Calculated properties

formula, symmetry, case, experimental value, theory, remark, ΔEf [eV atom⁻¹]
monoclinic ordered Sn0.5Ge0.5S0.75Te0.25, Pm, -, -, rev-vdW-DF2, -, -0.36
FeSe2, Pa-3, -, "FeSe2 (Pnnm): formation enthalpy -109 kJ/mol (give or take 0.052, at 298 K)", revPBE, doubtful: it includes the strain energy of another functional's geometry, -0.19
tetragonal FeSe, P4/nmm, "2D sheet, 1L", -, PET-OMat-S (machine-learned potential), doubtful: it includes the strain energy of another functional's geometry, -0.28
orthorhombic WZr3Se8, Pmm2, -, -, PBE, doubtful: it includes the strain energy of another functional's geometry, -0.99
tetragonal AgAu11In2Sn2, I4/mmm, -, -, PBEsol, -, -0.08
tetragonal TiCoNiSi6, I4mm, -, -, PET-OMat-S (machine-learned potential), -, -0.37
cubic Hg2MnReO6, Fm-3m, -, -, PBEsol, not the ground state; doubtful: it includes the strain energy of another functional's geometry, -0.97
NiAl, R-3m, -, NiAl (Pm-3m): formation enthalpy -120 kJ/mol (thermochemical measurement), AM05, doubtful: it includes the strain energy of another functional's geometry, -0.42
monoclinic W4S3O5, Cm, "2D sheet, 1L", -, PBE+D3(BJ), -, -1.43
hafnon (HfSiO4), -, -, "formation enthalpy -2050.6 kJ/mol (hafnon (zircon structure), 298 K, drop solution calorimetry)", MACE-MPA-0+D3(BJ) (machine-learned potential), -, -3.45
monoclinic W3S4Se2, Cm, "2D sheet, 1L", -, PET-OMAD-S (machine-learned potential), doubtful: it includes the strain energy of another functional's geometry, -0.79
monoclinic ordered PtS0.75SeTe0.25, Pm, -, -, MACE-MPA-0 (machine-learned potential), doubtful: it includes the strain energy of another functional's geometry, -0.31
ordered WTe1.5S0.5, -, 2D sheet, -, PET-OMat-S (machine-learned potential), -, -0.22
monoclinic ordered SbSn1.75Ge0.25, P2, -, -, PET-OMAD-S (machine-learned potential), -, 0.03
monoclinic MoSeTe, Pm, -, -, LDA, doubtful: it includes the strain energy of another functional's geometry, -0.46
GaAlP2, Pmc21, -, -, r2SCAN, -, -0.63
Mg2InAl3O8, Cm, -, -, PBE, -, -2.58
monoclinic SnGe2O6, C2, -, -, r2SCAN, -, -1.69
Sn3PbO4, -, 2D sheet, -, r2SCAN+rVV10, doubtful: it includes the strain energy of another functional's geometry, -1.36
AsSbSeTe2, R3m, -, -, PBE+D3(BJ), -, -0.12
tetragonal ordered Ba0.5Sr0.5Ag2O2, I-4m2, -, -, PBEsol, -, -1.14
cubic ordered Mg0.75Zn0.25O, Pm-3m, -, -, PBEsol, -, -2.47
tetragonal Cd2ZnTe3, I-4m2, -, -, PBE+D3(BJ), doubtful: it includes the strain energy of another functional's geometry, -0.26
cubic Si4GeC3, P-43m, -, -, RPBE, doubtful: it includes the strain energy of another functional's geometry, 0.21
monoclinic ordered Si2Sn0.5Ge0.5C, Pm, -, -, r2SCAN, -, 0.31
NaCl-type LaAs, -, -, formation enthalpy -73 kcal/mol (NaCl structure), PBE+D3(BJ), -, -1.58
tetragonal CuSnO2, P4mm, "2D sheet, 1L", -, SevenNet-l3i5 (machine-learned potential), doubtful: it includes the strain energy of another functional's geometry, -0.83
monoclinic TiNb2Co4Al5, Pm, -, -, SevenNet-0 (machine-learned potential), -, -0.39
hexagonal ordered Hf0.5Zr0.5Fe2, P-6m2, -, -, PBEsol, -, -0.33
monoclinic BiSbTe3, P2_1/m, -, -, PBE+D3(BJ), -, -0.17
Ga3Te2S, -, 2D sheet, -, r2SCAN, -, -0.51
TiSn2S6, C2/m, "sheet, 1 layer", -, PET-OMat-S+D3(BJ) (machine-learned potential), -, -0.70